Computed values

* Ca2N (R-3m): PBE+D3(BJ) cell volume per atom 23.0 A^3/atom; vs expt.: volume = 24.02 Å³/atom (298 K, diffraction)
* CsCl (P63/mmc): DFT-PBEsol volumetric mass density 2.777 g/cm^3, mean nearest-neighbour (NN) spacing 3.366 Å, lattice parameter a 5.830 Å, lattice parameter c 6.839 Å, minimum Cs–neighbor distance d$_{min}$ 3.366 Å; vs expt.: CsCl (CsCl structure, Pm-3m): density = 3.988 g/cm³ (298 K, X-ray density, X-ray diffraction)
* PNbS4 (I-4), +2% biaxial strain in the (001) plane, other dimensions held: SevenNet-l3i5 (machine-learned potential) (remark: without LO-TO splitting) highest Γ-point phonon frequency 381 cm^-1
* BiSb3Se3Te3, sheet: HSE06@PBE theoretical min. direct gap 1.495 eV